Computed values

PET-OMat-S (machine-learned potential) predicts that ordered Sn0.25Si0.75O2 (C2/m, No. 12) (under biaxial strain of +2% in the (010) plane) has a volume per atom of 9.3 Å³/atom. In experiments on RbI (Fm-3m) at ambient pressure, the volume is 49.47 Å³/atom (diffraction). PBE predicts that rubidium iodide (P63/mmc, No. 194) (pressurized to 1 GPa) has a volume per atom of 48.2 Å³/atom. PBE predicts that ordered InTe0.5S0.5 (P4/mmm, No. 123) has a volume per atom of 25.3 Å³/atom. Experimentally, CaSnO3 (Pm-3m) at ambient pressure has a volume of 10.97 Å³/atom (diffraction). SevenNet-l3i5 (machine-learned potential) predicts that cubic calcium tin oxide (pressurized to 2.5 GPa) has a volume per atom of 13.2 Å³/atom.